Y6MnAs2 (P31m, No. 157), zinc-on-arsenic substitution (ZnAs), 1 of 6 replaced; PBEsol; mean density of states in a window of roughly ±0.4 eV centred on E$_F$ 0.941 states/eV per atom; spin polarisation in the vicinity of the Fermi level 3.24 %; net spin magnetization integrated over the cell 0.537 Bohr magnetons; largest on-site spin moment 2.215 Bohr magnetons
Ga7P2As5 (Cm), neutral Ga vacancy (site 5 of 7), 28-atom cell; HSE06; calculated width of the largest electronic gap close to E$_F$ 1.252 eV; calculated gap between the highest occupied and lowest unoccupied levels 0.000 eV
Mg$_2$Si (P4/nmm, #129), neutral silicon vacancy, 24-atom cell, Mg-rich; r2SCAN; E$_{form}$ 0.9 eV
Na3Ag2AuC6 (C2/m); PET-OMat-S (machine-learned potential); polycrystalline shear modulus in the Voigt-Reuss-Hill approximation 19.63 GPa; Hill Young's modulus E$_H$ 51.01 GPa; Γ-point frequency of the computational cell's topmost phonon branch 1983 cm-1; alloy formation enthalpy from the P4/mmm parent compounds NaAgC$_2$ and NaAuC$_2$ -1.363 meV per atom; Poisson's ratio (Hill) 0.299; longitudinal wave speed c$_L$ in a polycrystal 4.124 km/s
AsGa$_3$In$_4$P$_6$ (Imm2, #44), tin atom occupying a phosphorus lattice site (site 6 of 6), 1 in 12; AM05; calculated gap between the highest occupied and lowest unoccupied levels 0.000 eV
Al$_2$CaPtZn (I4mm, #107), gold atom occupying a zinc lattice site, 1 in 9; r2SCAN; mean density of states in a window of roughly ±0.4 eV centred on E$_F$ 0.459 states/eV per atom
La$_6$S$_8$Y (I4/mmm, #139), neutral sulfur vacancy (5-fold site), 30-atom cell; r2SCAN; mean density of states in a window of roughly ±0.4 eV centred on E$_F$ 0.484 states/eV per atom
AsLa$_8$Si$_5$ (I$\bar{4}$, #82), neutral arsenic-on-silicon antisite defect (site 1 of 2), 28-atom cell; HISS; mean density of states in a window of roughly ±0.4 eV centred on E$_F$ 0.579 states/eV per atom
O$_3$U (100) surface (P2$_1$2$_1$2$_1$, #19), 7.8 Å film; HLE16; calculated smallest direct gap 1.423 eV [observed: bulk O3U (P21): band gap = 2.17 eV (experimental value quoted from Idriss)]
Fe$_2$GeMn$_4$Si (P$\bar{4}$m2, #115); r2SCAN; calculated electronic band gap 0.0 eV
PdS$_4$SeTa$_2$Te (Cm, #8); LDA; calculated electronic band gap 0.0 eV
AgBa$_2$CoN (P4/mmm, #123); r2SCAN; mean density of states in a window of roughly ±0.4 eV centred on E$_F$ 0.469 states/eV per atom